Q: What does GGA-PBE give for AuAl in No. 198?
A: The calculated bandgap energy is 0.00 eV.
Experiment gives AuAl (monoclinic B31, P21/m) a band gap of 0 eV (metallic, no gap).

Task: estimate the r²SCAN result for Rb$_{2}$ZrF$_{6}$ in No. 225.
Answer: V/N 19.0 Å³/atom
In experiments on Rb2ZrF6 (P-3m1), the volume is 17.60 Å³/atom (diffraction).

Q: What does PBEsol+DMFT at 600 K give for Sr₂CrRuO₆ (strontium chromium ruthenium oxide) in R3̄, #148 (double counting: following, kelvin: 600)?
A: The share of the density of states projected onto magnetic ions at the poorer gap edge in dynamical mean-field theory (0 if there is no gap or a wide band sets it) is 36 %.

Q: What does r2SCAN+rVV10 give for CuFe$_{4}$S$_{4}$ in No. 59?
A: The net spin moment is 0.00 Bohr magnetons per atom.

Task: estimate the rev-vdW-DF2 result for CdInO$_{2}$Cl in No. 164.
Answer: calculated minimum vertical gap of the isolated monolayer minus its band gap 0.00 eV, isolated-layer ionization energy IE (work function if metallic) 8.02 eV, work function difference ΔΦ between the two faces of a free-standing layer 0.00 eV, calculated ΔE$_{g}$ (free-standing 1L − bulk) 0.14 eV and net magnetic moment per unit area of a freestanding monolayer 0 μB per nm²

Q: What does r2SCAN+rVV10 give for WOCl3 in P42/n?
A: The incompressibility is 21 GPa.

Q: What does GGA-PBE give for CrAs in No. 62?
A: The formation enthalpy is -0.20 eV atom⁻¹.

Q: What does r²SCAN give for LaPtSn in No. 186?
A: The net spin moment is 0.00 Bohr magnetons per atom.

Q: What does DD-r2SCANH with spin-orbit coupling give for NaSbF6 in Fm-3m?
A: The calculated bandgap energy is 13.00 eV.

Task: estimate the r²SCAN result for SrAu$_{2}$Ge$_{2}$ in No. 139.
Answer: net spin moment 0.00 Bohr magnetons per atom

Task: estimate the HSE result for AgTcO4 in I-42m.
Answer: calculated bandgap energy 2.37 eV

Task: estimate the HSE result for RhF$_{7}$ in No. 44.
Answer: calculated lowest direct bandgap 1.65 eV

Q: What does r²SCAN give for EuNiIr in Imma?
A: The D$_{calc}$ is 13.08 g/cc, the formation energy with respect to competing phases is -15 meV/atom, the cohesion energy is 5.08 eV atom⁻¹ and the total DOS at the Fermi energy is 1.12 per eV per atom.

Q: What does r²SCAN give for Sr$_{2}$TlBi$_{5}$ in No. 139?
A: The formation enthalpy is -0.48 eV atom⁻¹.

Q: What does r²SCAN give for LuRhSn in P-62m?
A: The D$_{calc}$ is 10.97 g/cc, the formation energy with respect to competing phases is -49 meV/atom, the cohesion energy is 5.27 eV atom⁻¹ and the total DOS at the Fermi energy is 0.53 per eV per atom.

Q: What does HSE give for Na6TaNbSe8 in Pm?
A: The calculated lowest direct bandgap is 3.12 eV, the D$_{calc}$ is 3.32 g/cc and the formation energy with respect to competing phases is 9 meV/atom.

Task: estimate the r²SCAN result for TiMo$_{6}$Mn in No. 139.
Answer: D$_{calc}$ 9.25 g/cc, formation energy with respect to competing phases 95 meV/atom, cohesion energy 5.21 eV atom⁻¹ and total DOS at the Fermi energy 0.79 per eV per atom

Task: estimate the r²SCAN result for Na$_{2}$CdSnTe$_{4}$ in No. 121.
Answer: V/N 31.7 Å³/atom

Q: What does the RPA on formation and cohesion (on PBEsol's orbitals) give for D022 TiAl3 in I4/mmm (remark: from hcp Ti)?
A: The RPA energy of formation ΔE$_{f}$ is -0.40 eV atom⁻¹.
Experimentally, it has a formation enthalpy of -147.7 kJ/mol (298 K, direct reaction calorimetry).

Q: What does r2SCAN+rVV10 give for Ge$_{2}$As$_{2}$Te$_{5}$ in No. 164?
A: The D$_{calc}$ is 6.22 g/cc, the cohesion energy is 2.99 eV atom⁻¹ and the total DOS at the Fermi energy is 0.07 per eV per atom.
Measurements on it find a density of 6.3 g/cm³ (trigonal, X-ray density).

Task: estimate the GGA-PBEsol result for Ni$_{6}$Ge$_{2}$P in No. 189.
Answer: formation enthalpy -0.47 eV atom⁻¹

Q: What does r2SCAN+rVV10 give for cesium hexabromotungstate(IV) in No. 123?
A: The net spin moment is 0.00 Bohr magnetons per atom.

Q: What does r2SCAN+U give for FeHF$_{3}$(HF$_{2}$) in No. 9?
A: The V/N is 12.6 Å³/atom.

Task: estimate the r²SCAN result for Rb$_{2}$Cu$_{3}$AlF$_{12}$ in No. 5.
Answer: maximum local magnetic moment 1.04 μ_B, magnetization 0.00 T and ferromagnetic stabilization energy relative to the lowest competing magnetic order -17 meV per magnetic atom

Q: What does GGA-PBE give for shandite-type Co$_{3}$In$_{2}$S$_{2}$?
A: The calculated bandgap energy is 0.00 eV.
Measurements on Co3In2S2 (R-3m) find a band gap of 0 eV (a metal, no gap).

Task: estimate the GGA-PBE result for V$_{2}$FeSi$_{6}$ in No. 21.
Answer: calculated lowest direct bandgap 0.31 eV

Q: What does GGA-PBE give for VMoCo$_{2}$ in No. 225 (remark: metallic, and in good metals electrons carry most of the heat)?
A: The Debye sound velocity is 2.56 km s⁻¹, the maximum sound velocity over all directions is 6.55 km s⁻¹, the minimum sound velocity over all directions is 1.23 km s⁻¹, the characteristic acoustic impedance of the polycrystalline material is 49.0 MRayl and the amorphous limit of the lattice thermal conductivity at 300 K from the Cahill model is 0.93 W/m·K.

Q: What does r²SCAN give for Cs$_{3}$TeI in No. 161?
A: The formation enthalpy is -1.38 eV atom⁻¹.

Task: estimate the r2SCAN+rVV10 result for FeZrO$_{3}$ in No. 148.
Answer: V/N 11.6 Å³/atom

Task: estimate the the learned potential PET-MAD (on structures that it relaxed and DFT didn't) result for TiWC$_{2}$ in No. 194 (ion: C, by: vacancy).
Answer: C vacancy migration barrier from a machine-learned potential 3.95 eV and C vacancy migration barrier for 3D diffusion (machine-learning potential) 4.38 eV

Task: estimate the r²SCAN result for Cu$_{2}$SiTe$_{3}$ in No. 5.
Answer: calculated bandgap energy 0.10 eV

Task: estimate the r²SCAN result for MgAg$_{2}$Sn in No. 225.
Answer: calculated bandgap energy 0.00 eV